First-principles data

Calculations on tetragonal HfO6RuSr2 (I4/m) with MACE-MPA-0 (machine-learned potential) (remark: doubtful: the cell and its end members may not have kept one structure) yield an energy of mixing ΔE_mix (reference states: SrRuO3 and SrHfO3, both in space group I4/mcm) of 1.628 meV per atom. Calculations on C3Si (R3m) with PW91 yield a calculated minimum direct band gap of 3.155 eV. With r²SCAN, we obtain for a La-for-Ba substitution in tetragonal Ba2CaMoO6 (I4/m) (1 out of 6) a substitution energy E_sub of -0.61 eV. With PBE, we obtain for a (100)-oriented surface of tetragonal ordered Hf0.5Ti0.5O2 (I-4m2) (d_slab = 3.9 Å) a conduction band minimum below the vacuum level of 3.59 eV. Calculations on a (110)-oriented surface of zinc-blende cadmium(II) oxide (d_slab = 10.9 Å) with PBE yield a specific surface energy of 0.69 J m-2. In experiments on CdO (Fm-3m), the mean surface energy is 0.5 J/m² (rough surface enthalpy from heat of dissolution of powder, heat of solution calorimetry). Calculations on a slab cut parallel to the (11-20) plane of CuPt (approx. thickness: 10 Å, orientation: {110} (parent cubic basis), substitution: Ni for outermost Cu) with RPBE yield a net spin moment of 0.17 μ_B/atom. With LDA, we obtain for cubic NdPt3 (Pm-3m) a net spin moment of 0.66 μ_B/atom. With PET-OMAD-S (machine-learned potential), we obtain for a (11-20)-oriented surface of trigonal Bi2Mg2Sr (P-3m1) (d_slab = 9.7 Å) a specific surface energy of 0.55 J m-2. Calculations on tetragonal Ti2N (dititanium nitride) (I41/amd) with LDA yield a lattice constant a of 4.076 Å, a cell parameter along the c axis of 8.704 Å, a volumetric mass density of 5.042 g cm⁻³, an average nearest-neighbour interatomic distance of 2.015 Å and a minimum nearest-neighbour distance of 2.015 Å. Experiment gives Ti2N (I41/amd) a = 4.14, c = 8.805 Å (α, tetragonal). Experiment gives Ti2N (P42/mnm) a density of 4.913 g/cm³ (X-ray density). With PBEsol, we obtain for a sheet of Cr2Br3Cl3 a calculated E_gap of 1.55 eV. Calculations on a (010)-oriented surface of monoclinic ordered Sc0.5In0.25Al0.25N (C2/m) (d_slab = 6.4 Å) with LDA (remark: doubtful: it includes the strain energy of another functional's geometry) yield a specific surface energy of 2.48 J m-2. Calculations on a P-for-Si substitution (site 3 of 4) in 8H-silicon carbide (4.17% P-doped) with PBE yield a lattice constant a of 3.091 Å, a cell parameter along the c axis of 20.20 Å, an average bond length at the dopant site (4 nearest neighbors) of 1.830 Å and a change in cell volume per atom of -0.509 %. With PET-OMat-S (machine-learned potential), we obtain for hexagonal GeO4Ti (P63mc) a volume per atom of 23.1 Å^3/atom. With r²SCAN, we obtain for an In-for-Mg substitution (site 1 of 2) in hexagonal MgS (magnesium sulphide) (P63mc) (1 out of 16) (remark: doubtful: the moment doesn't fit the electron count, so bands are partly filled on this k-mesh) a net μ_spin per cell of 0.778 μ_B and a largest atomic spin magnetic moment of 0.167 μ_B. Calculations on In4AlGaP3As3 (Cm) with TPSS yield an electron effective mass m* of 0.04 mₑ. Calculations on hexagonal PdSe (palladium(II) selenide) (P63/mmc) with PBE yield a N(E) within ~0.2 eV of EF of 0.489 states/eV per atom and a mean carrier speed at the Fermi energy of 4.431 10⁵ m/s. With MACE-MPA-0 (machine-learned potential), we obtain for a Si-for-As substitution in triclinic AsHO5Zn2 (P-1) (1 out of 4) a substitution energy E_sub of -3.39 eV. Calculations on the (010) surface of TiW7 (Cmmm) (6.7 Å film) with PBEsol yield an electron work function of 4.91 eV. Calculations on monoclinic WO2 (tungsten dioxide) (P21/c) with PBEsol yield a N(E) within ~0.4 eV of EF of 0.217 states/eV per atom. Calculations on a (10-10)-oriented surface of trigonal AlN3Sc2 (P-3m1) (d_slab = 5.4 Å) with PBE yield a conduction band minimum below the vacuum level of 3.09 eV. With PBE+D3, we obtain for a (010)-oriented surface of orthorhombic MgO3Zn2 (Imm2) (d_slab = 19.6 Å) a VBM depth below vacuum of 6.11 eV. With PW91, we obtain for alpha-lead monoxide (P4/nmm) a calculated E_gap of 1.31 eV. When PbO (P4/nmm) is measured, the band gap is 1.9 eV (tetragonal alpha-PbO, optical measurement). With PBE, we obtain for monoclinic ordered Hf2.5Zr0.5N2 (Pm) a N(E) within ~0.4 eV of EF of 0.394 states/eV per atom and an energy of mixing ΔE_mix (reference states: Hf3N2 and Zr3N2, both in space group R-3m) of 1.193 meV per atom. Calculations on monoclinic AlCo8NbTa2 (C2/m) with MACE-MPA-0 (machine-learned potential) yield a volume per atom of 12.4 Å^3/atom. With PBEsol, we obtain for a slab cut parallel to the (110) plane of InAs (indium(III) arsenide) (film thickness ~9 Å) a VBM depth below vacuum of 4.92 eV. With PBE, we obtain for monoclinic O4VW (Pc) a net spin moment of 0.17 μ_B/atom. With LDA, we obtain for the (001) surface of Ni2Ge (Pnma) (10.9 Å film) an electron work function of 4.58 eV. With mBJ, we obtain for monoclinic N2OSiZr (Cm) an electron effective mass m* of 1.92 mₑ. With PBE+D3, we obtain for a (010)-oriented surface of orthorhombic ordered Mg0.5Cd0.25Zn0.25O (Amm2) (d_slab = 16.0 Å) a VBM depth below vacuum of 5.60 eV. With optB88-vdW, we obtain for a Bi-for-Te substitution (site 1 of 2) in trigonal ordered SnS0.5Se0.5Te (P3m1) (1 out of 8) a N(E) within ~0.4 eV of EF of 0.366 states/eV per atom. With PBEsol, we obtain for a (100)-oriented surface of orthorhombic N3Nb2V (Pmn21) (d_slab = 8.7 Å) (remark: doubtful: it includes the strain energy of another functional's geometry) a specific surface energy of 3.28 J m-2. Calculations on a (010)-oriented surface of orthorhombic As2Ga3P (Imm2) (d_slab = 5.9 Å) with PBE+D3 yield a calculated minimum direct band gap of 0.925 eV.